First-principles data

Compound & Space group & Case & measured & Theory & Volume per atom [A^3/atom] \\
\hline
K2NiF4-type Ca2GeO4 & I4/mmm & - & Ca2GeO4 (Pnma): volume 14.46 Å³/atom (295 K, diffraction) & vdW-DF-cx & 11.9 \\
Cr$_{5}$Fe & Cmmm & - & - & MEAM (force field) & 11.9 \\
Au$_{2}$BaBr$_{2}$S$_{2}$Sr & P4mm & - & - & r2SCAN meta-GGA & 27.7 \\
GeO$_{4}$Zr & I4$_{1}$/a & - & volume 10.41 Å³/atom (diffraction) & r2SCAN meta-GGA & 10.5 \\
Co$_{2}$Ni$_{2}$RuSi$_{10}$ & R3m & -1.2% (0001) biaxial strain & - & r2SCAN meta-GGA & 12.9 \\
NiMoH6 & R-3m & - & - & GGA-PBEsol & 5.6 \\
Al$_{2}$Ta & P6$_{4}$22 & - & - & r²SCAN+SOC & 16.6 \\
AsCd$_{2}$Cl & R3m & - & - & PET-OMAD-S (machine-learned potential) & 29.0 \\